Computed values

[PBE0] SnHf2GeO8 [Cm]: calculated smallest direct gap = 5.235 eV
[rev-vdW-DF2] Sn3CdS4 [P4mm], under 4 GPa pressure: density of states within about 0.2 eV of the Fermi level = 0.231 states/eV per atom
[SevenNet-0+D3(BJ) (machine-learned potential)] NaTa3O8 [Pmmn], +2.4% uniaxial strain along [010]: energy relative to the unstrained cell = 2.815 meV/atom, uniaxial stress, positive in tension = 2.641 GPa
[LDA] AlB2-type TiB2 [P6/mmm]: density of states within about 0.2 eV of the Fermi level = 0.123 states/eV per atom
[PBEsol] Bi3Sb [R3m]: lowest optical phonon at the zone centre (negative if imaginary) = 48.89 cm⁻¹
[PET-OMAD-S (machine-learned potential)] In7Au4Sb [Amm2], -3% strain applied along the [010] axis: energy relative to the unstrained cell = 2.516 meV/atom, uniaxial stress, positive in tension = -1.149 GPa
[PBE] Al3Ag2 [P-3m1]: density of states within about 0.2 eV of the Fermi level = 0.348 states/eV per atom
[MACE-MPA-0 (machine-learned potential)] Cu2InKO4 [Amm2]: formation energy = -0.96 eV/atom
[PET-OMat-S (machine-learned potential)] BNbC2 [P3m1] (remark: without LO-TO splitting): highest zone-center phonon frequency = 726 cm-1
[PBE] MoWGeSi3 [P4mm], +1.2% (001) biaxial strain: energy relative to the unstrained cell = 5.420 meV/atom, mean in-plane stress, positive in tension = 5.184 GPa
[PBE] BaCuB2O5 [C2], +4.5% biaxial strain in the (001) plane: largest spin moment on one atom = 0.593 μB, energy relative to the unstrained cell = 18.89 meV/atom, mean in-plane stress, positive in tension = 5.160 GPa
[revTPSS] PtVSe4 [P2/m]: density of states within about 0.2 eV of the Fermi level = 0.492 states/eV per atom, spin polarisation near the Fermi level = 57.53 %, largest spin moment on one atom = 1.399 μB
[PBEsol] Au [R-3m]: density of states within about 0.2 eV of the Fermi level = 0.291 states/eV per atom, mean Fermi velocity = 12.70 10⁵ m/s
[LDA] SnHfSi2O8 [I-4m2], -0.5% (001) biaxial strain: volume = 10.4 Å³/atom
[PBEsol] ScMgSe2I [I-4m2]: lattice constant a = 4.261 Å, lattice constant c = 15.94 Å, density = 4.066 g/cm³, mean distance to the nearest neighbour = 2.650 Å
[HSE06] MnZnOTe [P3m1]: calculated band gap = 0.00 eV
[PBEsol] TaSrP2Cl [Ima2], +1.2% (001) biaxial strain: lattice constant a = 9.870 Å, lattice constant b = 7.023 Å, lattice constant c = 6.612 Å, density = 5.304 g/cm³, mean distance to the nearest neighbour = 2.509 Å, shortest distance from Sr to its first shell of neighbours = 2.938 Å
[LDA] BaCuSeF [P4/nmm]: calculated band gap = 1.29 eV; vs measured: band gap 3.0 eV (298 K, bulk sample, undoped)
[r2SCAN] ferroelectric orthorhombic ZrO2, -1.2% strain applied along the [100] axis: calculated smallest direct gap = 4.493 eV; vs measured: unstrained ZrO2 (monoclinic, P21/c): smallest direct gap 5.3 eV (electron energy loss spectroscopy)
[MACE-MPA-0 (machine-learned potential)] AlAgPt2Mo12 [P2/m], -2% (010) biaxial strain: volume = 15.4 Å³/atom
[r2SCAN] monoclinic LaTaO4 [P21/c], +1% uniaxial strain along [010]: lattice constant a = 7.652 Å, lattice constant b = 5.632 Å, lattice constant c = 7.796 Å, density = 7.743 g/cm³, mean distance to the nearest neighbour = 2.034 Å, shortest distance from O to its first shell of neighbours = 1.923 Å; vs measured: LaTaO4 (monoclinic P21/c): a = 7.63, b = 5.579, c = 7.822 Å (ceramic, 303 K, powder diffraction, on the paper's own axes)
[r2SCAN] ZnO [F-43m]: shear modulus (Hill average) = 43.24 GPa, Young's modulus (Hill average) = 118.5 GPa, elastic constant C11 = 180.0 GPa, elastic constant C12 = 138.8 GPa, elastic constant C44 = 70.66 GPa; vs measured: ZnO (P63mc): shear modulus 45.6 GPa (polycrystal, 298 K); ZnO (hexagonal, P63mc): Young's modulus 122 GPa (293 K, polycrystal average from single-crystal data)
[PBEsol] spinel Al2CdO4, +0.8% strain applied along the [001] axis: density = 5.167 g/cm³, mean distance to the nearest neighbour = 1.966 Å, shortest distance from O to its first shell of neighbours = 1.942 Å, longest distance from O to its first shell of neighbours = 2.112 Å, mean transverse strain = -0.319 %
[PET-OMat-S (machine-learned potential)] SnGeS2 [P4/mmm]: volume = 22.7 Å³/atom